Calculated properties

Sn<sub>2</sub>HfS<sub>2</sub>Se<sub>4</sub> in Cm, #8; r²SCAN+D3(BJ); volume per atom: 25.1 Å³ per atom
InAgSTe in R3m, #160; SevenNet-l3i5 (machine-learned potential); volume per atom: 24.0 Å³ per atom
ordered AlSb<sub>0.75</sub>As<sub>0.25</sub> in P-43m, #215; PET-MAD-S 1.6 (machine-learned potential); volume per atom: 27.8 Å³ per atom
Ta2NbAlCN3 in Pmm2; GGA-PBE; volume per atom: 10.5 Å³ per atom
NbV<sub>2</sub>Te<sub>6</sub> in C2/m, #12; MACE-MPA-0 (machine-learned potential); volume per atom: 26.8 Å³ per atom
bronze-phase TiO<sub>2</sub>; PET-OMat-S+D3(BJ) (machine-learned potential); volume per atom: 12.0 Å³ per atom; vs measured: TiO2 (P42/mnm): volume = 10.41 Å³/atom (diffraction)
ordered LiMg<sub>0.5</sub>Cd<sub>0.5</sub>Ag<sub>2</sub> in C2/m, #12; GGA-PBE; volume per atom: 17.7 Å³ per atom
Ni<sub>2</sub>FeMn in Pmmm, #47; MEAM (force field); volume per atom: 11.6 Å³ per atom
ordered InTe<sub>0.25</sub>S<sub>0.25</sub>Se<sub>0.5</sub> in Cm, #8; PBE+D3(BJ); volume per atom: 30.1 Å³ per atom
PdTe2 in C2/m; GGA-PBEsol; volume per atom: 23.9 Å³ per atom; vs measured: PdTe2 (P-3m1): volume = 23.90 Å³/atom (113 K, diffraction)
Mg4AsBr4Cl in P-6, hexagonal; LDA; volume per atom: 26.3 Å³ per atom
Al<sub>2</sub>BPAs<sub>2</sub> in I-4m2, #119; MACE-MPA-0+D3(BJ) (machine-learned potential); volume per atom: 18.9 Å³ per atom
ordered YScAl<sub>0.5</sub>Ga<sub>0.5</sub>N<sub>3</sub> in C2, #5; PET-OMat-S+D3(BJ) (machine-learned potential); volume per atom: 11.7 Å³ per atom
CoNi2Al3 in P21/m; MEAM (force field) (remark: doubtful: it relaxed to a cell whose proportions differ from the given one's by over 8%); volume per atom: 12.0 Å³ per atom
ordered Al<sub>0.25</sub>In<sub>0.75</sub>P in P-43m, #215; CHGNet 0.3.0 (machine-learned potential); volume per atom: 24.5 Å³ per atom
ordered Ge<sub>1.5</sub>Sn<sub>0.5</sub>SiN<sub>4</sub> in Pm, #6; LDA; volume per atom: 12.0 Å³ per atom
ZrPI in P3m1, #156; r²SCAN+D3(BJ)-ATM; volume per atom: 28.1 Å³ per atom
ordered MgAl<sub>1.5</sub>In<sub>0.5</sub>S<sub>4</sub> in R-3m, #166; RPBE; volume per atom: 20.8 Å³ per atom
AsNbO4 in Pmn21; PBE+D3(BJ); volume per atom: 14.8 Å³ per atom
ordered Na<sub>0.5</sub>Li<sub>0.5</sub>C in Imm2, #44; PET-OMat-S (machine-learned potential); volume per atom: 15.6 Å³ per atom
ferroelectric NbLiO<sub>3</sub>; PET-MAD-S 1.6+D3(BJ) (machine-learned potential); volume per atom: 10.4 Å³ per atom; vs measured: volume = 10.62 Å³/atom (diffraction)
hexagonal Mg2Ni in P6222; EAM (force field) (remark: doubtful: it relaxed to a cell whose proportions differ from the given one's by over 8%); volume per atom: 19.2 Å³ per atom; vs measured: volume = 17.25 Å³/atom (diffraction)
In<sub>2</sub>Ba<sub>4</sub>S<sub>5</sub>Te<sub>2</sub> in P4/mbm, #127; PET-OMat-S (machine-learned potential); volume per atom: 31.2 Å³ per atom
In<sub>2</sub>AlScO<sub>6</sub> in R3, #146; GGA-PBEsol; volume per atom: 11.3 Å³ per atom